DFT results

Within PET-OMat-S (machine-learned potential), Ga2 Ni1 Pt4 Re1 in R-3m, rhombohedral is found to have a lowest optical phonon frequency at Γ (imaginary shown as negative) of 29.31 1/cm.

Within PBE, SnSiC2 in P-4m2 (+0.8% biaxial strain in the (001) plane) is found to have a V/N of 13.3 Å³ per atom.

wurtzite zinc telluride (-3% [0001] uniaxial strain, lateral dimensions fixed) was studied in PBE, where its E(ε) − E(0) equals 6.956 meV atom⁻¹ and its uniaxial stress (+ tensile, − compressive) equals -2.464 GPa.

La1 Na1 O1 S1 in P4/nmm, tetragonal was studied in PBE+D3(BJ) (remark: doubtful; without LO-TO splitting), where its maximum zone-center phonon frequency (no LO-TO splitting) equals 561 1/cm.

Within MACE-MPA-0 (machine-learned potential), Ba4Zr3SnO12 in P4/mmm (+2% biaxial strain in the (001) plane, other dimensions held) is found to have an E(ε) − E(0) of 12.31 meV atom⁻¹ and a mean in-plane stress σ∥ (positive = tensile) of 6.100 GPa.

Fe2TeSe in P4mm was studied in rVV10 (remark: not the ground state), where its electronic DOS in a window of about ±0.2 eV centered on the Fermi energy equals 0.927 states/eV per atom, its average Fermi velocity equals 2.160 10⁵ m/s, its near-EF spin polarization equals -36.50 % and its largest single-site spin moment (m_max) equals 0.402 Bohr magnetons.

Within PBE, Fe2 Y1 in P6_3/mmc, hexagonal (ε_biax = +2.25% in the (0001) plane, all other strains zero) is found to have an electronic DOS in a window of about ±0.4 eV centered on the Fermi energy of 1.035 states/eV per atom, a near-EF spin polarization of -24.37 % and a largest single-site spin moment (m_max) of 1.990 Bohr magnetons. Measurements on unstrained Fe2 Y1 (cubic, Fd-3m) find an ordered moment of 1.77 μB (for Fe, from net magnetization and neutron Y moment).

Within rSCAN, Be3 Na2 S4 in P-6m2, hexagonal (+2.4% biaxial strain parallel to (0001)) is found to have a me* of 0.56 m_0.

Ge1 Hf1 Si1 Zr1 in Pm, monoclinic was studied in PBEsol, where its Hf-site bond length averaged over the 7 nearest neighbours equals 2.772 Å.

HfWO4 in Pmmm was studied in PET-OMAD-S (machine-learned potential) (remark: without LO-TO splitting), where its maximum zone-center phonon frequency (no LO-TO splitting) equals 792 1/cm.

Within B3LYP, ordered MoS1.5Te0.5 in P3m1, trigonal (-1.5% [0001] uniaxial strain) is found to have a theoretical lowest direct bandgap of 1.758 eV.

Within PET-MAD-S 1.6 (machine-learned potential), NbSi4C5 in P3m1 (remark: doubtful: the cell is unstable against strain in DFT) is found to have a compression modulus of 205 GPa.

Within PBE, Fe1 H1 Se2 in Pnnm, orthorhombic (+4.5% biaxial strain parallel to (100)) is found to have an electronic DOS in a window of about ±0.2 eV centered on the Fermi energy of 0.350 states/eV per atom, a near-EF spin polarization of 26.15 % and a largest single-site spin moment (m_max) of 0.837 Bohr magnetons.

Within GW (G₀W₀@PBE), TiSi2O6 in C2 (+2% uniaxial strain along [010]) is found to have a theoretical band gap of 7.23 eV.

Within PBEsol, magnesium metagermanate ilmenite (remark: without LO-TO splitting) is found to have a maximum zone-center phonon frequency (no LO-TO splitting) of 686 1/cm. When it is measured, the highest zone-centre phonon is 719 cm⁻¹ (powder, 293 K, Raman spectroscopy).

Ag1 Na1 S1 in Pnma, orthorhombic (at 8 GPa) was studied in SevenNet-0 (machine-learned potential), where its V/N equals 17.2 Å³ per atom.

Bi1 Cs1 O2 in R-3m, rhombohedral was studied in GW (G₀W₀@PBE), where its theoretical lowest direct bandgap equals 2.103 eV.

B1 C1 Mn1 in P-6m2, hexagonal was studied in PBE, where its total magnetic moment per atom equals 1.17 Bohr magnetons per atom.

Within LDA, Bi1 Cu3 S3 in R-3, rhombohedral is found to have a me* of 0.19 m_0.

Within r2SCAN, Ag2 Cu1 In1 in P3m1, trigonal (at 2.5 GPa) (remark: doubtful: the k-mesh, or the interpolation on it, may be too coarse) is found to have an electronic DOS in a window of about ±0.2 eV centered on the Fermi energy of 0.233 states/eV per atom and an average Fermi velocity of 11.11 10⁵ m/s.

Within PBE, Al2 Ga1 In1 O6 in R3, rhombohedral (+1% biaxial strain parallel to (0001)) (remark: doubtful) is found to have a directionally averaged hole effective mass (harmonic mean) of 1.797 m_0.

ordered MoSe0.5Te1.5 in P3m1, trigonal was studied in rev-vdW-DF2, where its V/N equals 24.3 Å³ per atom.

Ge4 N4 O1 S1 in Cm, monoclinic (-1% [010] uniaxial strain) was studied in LDA, where its me* equals 0.29 m_0.

Mg1 O4 Sn1 Zn1 in Imma, orthorhombic was studied in PBEsol (remark: doubtful), where its static εr equals 12.2.

Within PBE, antiperovskite Ca3SnO is found to have a lattice parameter a of 4.849 Å, a ρ_calc of 3.714 g cm⁻³, a mean nearest-neighbour (NN) spacing of 2.625 Å, a smallest first-neighbour distance of oxygen of 2.424 Å and a distance from oxygen to the furthest atom in its first coordination sphere of 2.424 Å. In experiments on Ca3SnO (Pm-3m), a = 4.834 Å (antiperovskite).

B2 Ta1 V1 in R-3m, rhombohedral was studied in PBE, where its heat of formation equals -0.51 eV atom⁻¹.

Within LDA, Al1 Ga1 In4 N6 in P3m1, trigonal (-1% [11-20] uniaxial strain) is found to have an average transverse strain of 0.289 %.

Within PBEsol, HfSiO4 in I41/amd (+1.5% shear strain between [110] and [001]) (remark: without LO-TO splitting) is found to have a maximum zone-center phonon frequency (no LO-TO splitting) of 1017 1/cm. When unstrained HfSiO4 (I41/amd) is measured, the highest zone-centre phonon is 1022 cm⁻¹ (powder, Raman spectroscopy).

Co1 Cu2 in P-3m1, trigonal was studied in PBE (remark: without LO-TO splitting), where its maximum zone-center phonon frequency (no LO-TO splitting) equals 236 1/cm.

Cu1 Fe3 in Cmmm, orthorhombic was studied in WC, where its total magnetic moment per atom equals 1.80 Bohr magnetons per atom.

A sheet of WSSe (+0.8% biaxial strain in its plane) was studied in PBEsol+SOC (remark: doubtful), where its valence band maximum below the vacuum level equals 4.92 eV.

rock-salt CaO in Fm-3m was studied in revPBE, where its theoretical lowest direct bandgap equals 4.127 eV. Experimentally, it has a smallest direct gap of 6.88 eV (NaCl type, single crystal, 2 K, direct gap at X point).